DFT results

Q: What does GGA-PBEsol give for germanium on the gallium site in InGa2Al3N6 (space group P31m) (on 1 of 6 sublattice sites)?
A: The theoretical largest energy gap near the Fermi level is 2.028 eV and the theoretical HOMO-LUMO energy gap ΔE_HL is 0.000 eV.

Q: What does GGA-PBEsol give for a neutral tellurium-site vacancy (site 4 of 5) in Zn8SeTe7 (space group Cm) (simulation box of 32 atoms)?
A: The theoretical largest energy gap near the Fermi level is 1.046 eV and the theoretical HOMO-LUMO energy gap ΔE_HL is 1.046 eV.

Task: estimate the r²SCAN result for arsenic on the sulfur site (next to 1 Ca and 5 Sr) in Sr3CaS4 (space group Cmmm) (on 1 of 16 sublattice sites).
Answer: theoretical largest energy gap near the Fermi level 1.601 eV and theoretical HOMO-LUMO energy gap ΔE_HL 0.461 eV

Q: What does DD-RSH-CAM give for Pb8S6SeTe (space group P2/m)?
A: The theoretical largest energy gap near the Fermi level is 0.530 eV and the theoretical HOMO-LUMO energy gap ΔE_HL is 0.530 eV.

Q: What does HSE give for BaPt4As6 (space group C2/c)?
A: The theoretical largest energy gap near the Fermi level is 0.568 eV and the theoretical HOMO-LUMO energy gap ΔE_HL is 0.568 eV.

Task: estimate the mBEEF result for K3YV2O8 (space group P-3m1).
Answer: theoretical largest energy gap near the Fermi level 3.797 eV and theoretical HOMO-LUMO energy gap ΔE_HL 3.797 eV

Q: What does DD-RSH-CAM give for Cs2GeSe4 (space group P-1)?
A: The theoretical largest energy gap near the Fermi level is 3.544 eV and the theoretical HOMO-LUMO energy gap ΔE_HL is 3.544 eV.

Q: What does HSE give for the neutral hydrogen interstitial in MgCdZnSe3 (space group P6_3mc) (simulation box of 36 atoms)?
A: The theoretical largest energy gap near the Fermi level is 1.589 eV and the theoretical HOMO-LUMO energy gap ΔE_HL is 0.000 eV.

Task: estimate the r2SCAN+D3(BJ) result for tellurium on the hafnium site in HfS3 (space group P2_1/m) (25% Te-doped) (remark: doubtful: the cells may differ in a second way, such as a distortion that only some of them made, so their differences needn't come from the stated change).
Answer: theoretical largest energy gap near the Fermi level 1.215 eV and theoretical HOMO-LUMO energy gap ΔE_HL 1.215 eV
Experiment gives undoped HfS3 (monoclinic P2_1/m, P21/m) a band gap of 2.45 eV (single crystal, UV-VIS absorption).

Task: estimate the HSE result for a neutral tellurium-site vacancy (3-fold site) in Rb2Te5 (space group C2/m) (simulation box of 28 atoms).
Answer: theoretical largest energy gap near the Fermi level 1.123 eV and theoretical HOMO-LUMO energy gap ΔE_HL 1.123 eV

Task: estimate the HSE06+D3(BJ) result for HgSe (space group Pnma).
Answer: theoretical largest energy gap near the Fermi level 0.822 eV and theoretical HOMO-LUMO energy gap ΔE_HL 0.822 eV
Experiment gives HgSe (F-43m) a band gap of 0.0 eV (zero-gap material).

Q: What does CAM-B3LYP give for Te substituting for Br (site 1 of 2) in KSr2InBr6 (space group R3) (1 in 18) (remark: doubtful)?
A: The theoretical largest energy gap near the Fermi level is 3.804 eV.

Q: What does TASK give for Bi2Ge3O9 (space group P63/m)?
A: The theoretical largest energy gap near the Fermi level is 4.717 eV and the theoretical HOMO-LUMO energy gap ΔE_HL is 4.717 eV.

Q: What does optB88-vdW give for a neutral oxygen-site vacancy (2-fold site) in BaCa2As2O8 (space group R-3) (simulation box of 26 atoms)?
A: The theoretical largest energy gap near the Fermi level is 2.871 eV and the theoretical HOMO-LUMO energy gap ΔE_HL is 2.871 eV.

Task: estimate the AM05 result for silicon on the boron site (site 2 of 4) in Ga3AlB4N8 (space group P3m1) (25% Si-doped) (remark: doubtful).
Answer: theoretical largest energy gap near the Fermi level 2.037 eV

Task: estimate the r2SCAN50 result for a neutral germanium-site vacancy in Zn2GeTe4 (space group I-42m) (simulation box of 35 atoms).
Answer: theoretical largest energy gap near the Fermi level 3.691 eV and theoretical HOMO-LUMO energy gap ΔE_HL 3.691 eV